crystal & symmetry & functional & volume per atom [A^3/atom] & experimental value \\
\hline
Ca$_2$MgZn$_3$Si$_4$ & P-4m2 & DFT-r2SCAN & 19 & - \\
SrPdIn & P-62m & DFT-r2SCAN & 25 & - \\
Cu(SCN)2 & P-1 & r2SCAN+rVV10 & 17 & volume = 17.25 Å³/atom (300 K, diffraction) \\
Ag$_2$Au$_6$Zn$_3$ & C2/m & DFT-r2SCAN & 17 & - \\
HfZrRh$_2$Sb$_2$ & Pm & DFT-r2SCAN & 21 & - \\
Rb$_8$I$_4$Br$_3$Cl & R-3m & r2SCAN+rVV10 & 44 & - \\
VCoAs & F-43m & DFT-r2SCAN & 14 & - \\
Hf$_6$MoAl & I4/mmm & DFT-r2SCAN & 20 & - \\